TiSiC<sub>2</sub> [#160], +0.5% uniaxial strain along [0001] by r²SCAN → average Poisson strain -0.103 %
CuSrBaO<sub>2</sub>Se [#139] by PET-MAD-S 1.6 (machine-learned potential) → frequency of the lowest Γ-point optical mode (negative values denote imaginary frequencies) 84.44 cm^-1
Ga<sub>2</sub>Ir<sub>2</sub>Gd [#139], -2% uniaxial strain along [001] by HSE06 → calculated VBM–CBM gap 0.00 eV
Mg<sub>3</sub>BeTe<sub>4</sub> [#215] by HSE06 → calculated VBM–CBM gap 3.24 eV
pyrite-type plumbic oxide [#205] by r²SCAN → mean atomic volume 12.9 A^3/atom [experiment: PbO2 (P42/mnm): volume = 13.87 Å³/atom (diffraction)]
In5AsSb4 [Cm] by LDA → mean atomic volume 32.4 A^3/atom
GaIn<sub>4</sub>N<sub>2</sub>Sb<sub>3</sub> [#160] by r²SCAN → E<sub>form</sub> 0.16 eV atom⁻¹
Bi2CrAlO6 [R3] by r2SCAN+rVV10 → magnetization M 0.30 μ_B/atom
Sr<sub>2</sub>H<sub>3</sub>Br [#164], on the lattice of Ba2H3Br by SOGGA → frequency of the lowest Γ-point optical mode (negative values denote imaginary frequencies) 54.11 cm^-1, average electronic part of the relative permittivity 4.270, static refractive index n(0) averaged over directions 2.066, birefringence (n<sub>e</sub> − n<sub>o</sub>) -0.117
CV<sub>2</sub> [#164], -1.2% uniaxial strain along [11-20] by PET-MAD-S 1.6 (machine-learned potential) → frequency of the lowest Γ-point optical mode (negative values denote imaginary frequencies) 229.1 cm^-1
PbCs<sub>2</sub>Br<sub>4</sub> [#12], +2% biaxial strain in the (010) plane by r²SCAN (remark: without LO-TO splitting) → ω<sub>max</sub>(Γ) 122 cm^-1
Ga<sub>2</sub>La<sub>2</sub>O<sub>2</sub>Se<sub>3</sub>S [#26] by optB88-vdW (remark: doubtful: it includes the strain energy of another functional's geometry) → E<sub>form</sub> -1.97 eV atom⁻¹